Q: What does PW91 give for ZrN [No. 216] (lattice parameters set to NbN values) (remark: without LO-TO splitting)?
A: The highest phonon wavenumber at q = 0 (without LO–TO splitting) is 583 cm⁻¹.

Q: What does DFT-LDA give for Zr2HfGeO8 [No. 38] (under 3 GPa pressure)?
A: The calculated band-gap energy is 2.6 eV.

Q: What does rev-vdW-DF2 give for GeSe2 [No. 205]?
A: The D_calc is 5.064 g/cc, the mean nearest-neighbour distance is 2.556 Å, the a-axis length is 6.713 Å and the minimum Ge–neighbor distance d_min is 2.836 Å.
As measured, GeSe2 (layered, α-GeS2 type, P21/c) has a density of 4.39 g/cm³.

Q: What does revPBE give for auricupride (Cu3Au)?
A: The bulk modulus B is 147 GPa.
Measurements on it find a bulk modulus of 152 GPa.

Q: What does DFT (PBE) give for BaSrTi2O6 [P4/mmm]?
A: The calculated band-gap energy is 1.8 eV.
Experiment gives BaSrTi2O6 (alloy, Pm-3m) a band gap of 3.46 eV (film, optical absorption edge).

Task: estimate the DFT (r2SCAN) result for ScBN2 [No. 12].
Answer: mean density of states in a window of roughly ±0.2 eV centred on EF 0.066 states/eV per atom

Q: What does PBE+U give for NiAg2Ge2O6 [No. 43]?
A: The magnetization M is 0.2 μB/atom.

Task: estimate the r2SCAN+rVV10 result for GeSb2S4 [No. 119].
Answer: calculated band-gap energy 0.0 eV

Q: What does DFT (PBEsol) give for Al2Ba [No. 129]?
A: The wavenumber of the lowest-lying optical phonon at the Brillouin zone centre (negative if imaginary) is 80.12 cm⁻¹.

Task: estimate the PBE+D3(BJ) result for a free-standing 2D crystal of Ge2CO2 (in-plane εxx = εyy = +1.5%).
Answer: strain-induced change in total energy 4.645 meV/atom and average in-plane stress (tensile positive) 2.548 N/m

Q: What does PBE+D3 give for SiO2 [P6222]?
A: The ΔHf is -2.7 eV per atom.
In experiments on SiO2 (phase not stated), the formation enthalpy is -910.9 kJ/mol (298 K).

Task: estimate the DFT-LDA result for PbCdCs2I6 [No. 225] (remark: without LO-TO splitting).
Answer: highest phonon wavenumber at q = 0 (without LO–TO splitting) 143 cm⁻¹

Task: estimate the DFT (PBEsol) result for NiRu5Ge3Si3 [No. 44] (+2.4% uniaxial strain parallel to [010]).
Answer: mean density of states in a window of roughly ±0.4 eV centred on EF 0.420 states/eV per atom, strain-induced change in total energy 4.299 meV/atom and uniaxial stress σ (positive in tension) 4.389 GPa

Task: estimate the GFN1-xTB (tight binding) result for ordered Sn0.1Si0.4Ge0.5 [No. 160] (remark: doubtful: so small a gap may close between the k-points).
Answer: calculated band-gap energy 0.1 eV

Task: estimate the GFN1-xTB (tight binding) result for In7BAs8 [No. 25].
Answer: volume per atom 25 Å³/atom

Q: What does DFT-LDA give for ordered Si0.5Sn0.5 [No. 8] ((001) plane strained biaxially by +1%) (remark: doubtful)?
A: The mean density of states in a window of roughly ±0.4 eV centred on EF is 0.421 states/eV per atom.